DFT results

Formula  Symmetry  System  Functional  Remark  Result  experiment
BaCsP  P4/nmm, tetragonal  -  MACE-MPA-0 (machine-learned potential)  -  volume per atom 42.3 A^3/atom  -
Al2Cd2S2Se3  P-3m1, trigonal  on the lattice of Mg2Al2S2Se3  AK13  -  average electron effective mass 0.38 m_0  -
HgF  P63mc, hexagonal  -  HSE06+D3(BJ)  doubtful: it includes the strain energy of another functional's geometry  heat of formation -0.86 eV/atom  Hg2F2 (I4/mmm): formation enthalpy = -485 kJ/mol
MgPt2  Fd-3m  on the lattice of MgNi2  MACE-MPA-0 (machine-learned potential)  -  Voigt–Reuss–Hill shear modulus 161.7 GPa; Hill-averaged Young's modulus 443.9 GPa; C11 716.3 GPa; C12 516.2 GPa; C44 223.0 GPa; νH 0.373  -
CrCo2Ni9  P4/mmm  -  HSE06  doubtful: it includes the strain energy of another functional's geometry  heat of formation -0.03 eV/atom  -
Pt3OsY2Si4  P-4m2, tetragonal  +2.4% biaxial strain in the (001) plane, other dimensions held  vdW-DF  -  D(E) averaged from about 0.2 eV below to about 0.2 eV above EF 0.319 states/eV per atom  -
Cu6TaTi2  P6/mmm, hexagonal  at 4.5 GPa  revTPSS  -  D(E) averaged from about 0.2 eV below to about 0.2 eV above EF 0.483 states/eV per atom  -
AlN  Fm-3m, cubic  -2% uniaxial strain along [110]  SCAN+rVV10  -  average electron effective mass 0.37 m_0  -
PbSrTe2  P4/mmm, tetragonal  on the lattice of CaPbTe2  r²SCAN  -  C33 125.4 GPa; C44 11.81 GPa; νH 0.291  -
PdSe  R-3m, rhombohedral  -  LDA  -  volume per atom 18.3 A^3/atom  PdSe (P42/mbc): volume = 19.50 Å³/atom (153 K, diffraction)
GaSCl  P21/m, monoclinic  -  HSE06+D3  -  min. NN distance for Ga 2.119 Å  -
AgCoLa2  P21/m, monoclinic  -  PBEsol  -  heat of formation -0.16 eV/atom  -
Pd2TeSeO6  Cm, monoclinic  +2% uniaxial strain along [010]  rVV10  -  ΔE vs. the undeformed cell 1.875 meV atom⁻¹; uniaxial tensile stress (negative in compression) 1.957 GPa  -
TiCrMo2N4  P-3m1, trigonal  -  MACE-MPA-0 (machine-learned potential)  without LO-TO splitting  highest optical phonon frequency at Γ 577 cm-1  -
Cd3Zn2Se3TeS  Cm  -  PBEsol  -  volume per atom 26.0 A^3/atom  -
CrRbTe2  C2/c, monoclinic  -  PBEsol  doubtful: it relaxed to a cell whose proportions differ from the given one's by over 8%  maximum local spin moment 2.090 μ_B  -
trigonal GeSb4Te7  -  +2.25% shear strain between [11-20] and [1-100]  B1WC  doubtful  calculated lowest direct band-gap energy E_dir 0.721 eV  -
C6H22Br4N2Sn  P-1  at 1 GPa  r²SCAN  -  calculated band-gap energy 4.52 eV  -
PbSnSr8O12  R-3, rhombohedral  -2% uniaxial strain along [11-20]  HSE06  -  calculated lowest direct band-gap energy E_dir 3.951 eV; median optical transition energy 9.999 eV  -
VSeS  R-3m, rhombohedral  -  rev-vdW-DF2  -  calculated density 4.890 g/cc; average nearest-neighbour interatomic distance 2.413 Å; unit-cell parameter a 3.243 Å; lattice constant c 72.47 Å; mean distance d_avg of the 6 nearest atoms from the V site 2.414 Å  -
scheelite-type MoCaO4  -  +2.25% shear strain between [110] and [001]  WC  doubtful  directionally averaged hole effective mass (harmonic mean) 2.078 m_0  -
MnO  P63mc, hexagonal  -  r²SCAN  -  magnetic moment per atom 2.50 μ_B/atom  -
Y2GeO5  C2/c  -  HSE06  -  calculated band-gap energy 5.84 eV  -
SnIn3Ag8  R3m, rhombohedral  +2% uniaxial strain along [0001]  TASK  -  D(E) averaged from about 0.4 eV below to about 0.4 eV above EF 0.318 states/eV per atom  -